Calculated properties

Q: What does DFT-PBEsol give for the (100) surface plane of tetragonal BGeLiO<sub>4</sub> [No. 82] (9.0-Å-thick slab)?
A: The ionization energy is 7.19 eV.

Task: estimate the DFT-HSE06 result for an atomically thin sheet of GeSb<sub>2</sub>SeTe<sub>3</sub> (remark: doubtful).
Answer: ionization energy 5.11 eV

Q: What does SCAN give for an atomically thin sheet of tetragonal S<sub>3</sub>W [No. 130] (2 ML)?
A: The ionization energy is 6.05 eV.

Task: estimate the DFT-PBEsol result for the (11-20) surface of Ge3Si [R3m] (8.0 Å film, hydrogen-capped).
Answer: ionization energy 4.43 eV

Task: estimate the PBE0@PBE result for the (100) surface plane of orthorhombic ordered Sr<sub>0.5</sub>Ca<sub>0.5</sub>H<sub>2</sub> [No. 31] (9.3-Å-thick slab).
Answer: ionization energy 5.36 eV

Task: estimate the vdW-DF-C09 result for a sheet of SnGeBi4Te8 [C2/m] (2 layers).
Answer: ionization energy 5.09 eV

Q: What does HSE06@PBE give for the (110) surface plane of thortveitite-type In<sub>2</sub>O<sub>7</sub>Si<sub>2</sub> (5.2-Å-thick slab)?
A: The ionization energy is 8.61 eV.

Q: What does DFT-PBE give for an atomically thin sheet of Hf<sub>3</sub>S<sub>5</sub>Se?
A: The ionization energy is 6.13 eV.

Q: What does DFT-PBEsol give for the (10-10) surface plane of wurtzite GaSb (14.9-Å-thick slab)?
A: The ionization energy is 4.44 eV.
As measured, GaSb (F-43m) has an ionisation energy of 4.8 eV (photoemission threshold).

Q: What does optB86b-vdW give for the (010) surface plane of orthorhombic Br<sub>3</sub>CsPb (9.1-Å-thick slab)?
A: The ionization energy is 6.01 eV.
Experiment gives Br3CsPb (perovskite, Pnma) an ionisation energy of 5.5 eV (film, ultraviolet photoelectron spectroscopy).

Q: What does DFT-HSE06 give for the (11-20) surface plane of rhombohedral AsIMg<sub>2</sub> [No. 160] (4.4-Å-thick slab)?
A: The ionization energy is 5.69 eV.

Q: What does PW91 give for a (11-20)-cut slab of MgSe (ca. 8 Å thick)?
A: The ionization energy is 6.41 eV.